First-principles data

Crystal, Symmetry, Functional, Remark, Volume [Å³/atom], lab value
La4Mn7CoGe4, R3m, DFT-LDA, -, 18.1, -
rutile nickel difluoride, "P42/mnm, #136", GGA-PBEsol, doubtful, 10.7, volume = 11.11 Å³/atom (diffraction)
Sc2In, "P63/mmc, #194", GGA-PBEsol, -, 22.3, -
K3ZnHg2Sb3, "R32, #155", PET-OMat-S (machine-learned potential), -, 35.4, -
AgBiCr2O8, I-4, GGA-PBEsol, -, 12.2, volume = 12.94 Å³/atom (diffraction)
quartz (silicon dioxide), "P3221, #154", MACE-MPA-0 (machine-learned potential), -, 13.4, volume = 12.55 Å³/atom (diffraction)
ordered Zr0.5Ti0.5O2, "C2/m, #12", r²SCAN, -, 13.3, -
Hf2TaTiSi8, "Pm, #6", PET-MAD-S 1.6 (machine-learned potential), -, 15.2, -
In2Ga3As5, C2, GGA-PBEsol, -, 24.9, -
BiSb3S3Te3, "Cm, #8", r2SCAN+D3(BJ), -, 29.2, -
barium tellurate, "I41/a, #88", GGA-PBEsol, -, 16.6, "BaTeO4 (P21/c): volume = 16.71 Å³/atom (295 K, diffraction)"
PtSeTe, "P3m1, #156", PET-MAD-S 1.6 (machine-learned potential), doubtful: it relaxed to a cell whose proportions differ from the given one's by over 8%, 24.2, -
SnSi5, "P2/m, #10", GFN1-xTB (tight binding), -, 23.3, -
Ag3PS3, R3c, PET-OMat-S (machine-learned potential), -, 22.1, -
In5Sb3, I4/mmm, r²SCAN, -, 27.1, -
HfZrGe2O8, "I-4, #82", GGA-PBE, -, 10.7, -
Zn6Se2STe3, "P31m, #157", PET-MAD-S 1.6 (machine-learned potential), -, 25.1, -
ordered Mg0.25Zn0.75Te, "I-42m, #121", GGA-PBEsol, -, 29.1, -
Ba2CaPbZr4O12, "I4/mmm, #139", SevenNet-l3i5 (machine-learned potential), -, 15.0, -
LaScTaNbO8, "I-4, #82", r²SCAN, -, 12.5, -
Ga2AlBP4, Cm, GGA-PBEsol, -, 17.8, -
Si6CSnGe4, "Cm, #8", SevenNet-0 (machine-learned potential), -, 20.2, -
cuprous iodide, "P4/nmm, #129", PET-MAD-S 1.6+D3(BJ) (machine-learned potential), -, 25.9, CuI (F-43m): volume = 29.08 Å³/atom (diffraction)
Sn4S6TeSe, "Pm, #6", PBE+D3(BJ), -, 24.3, -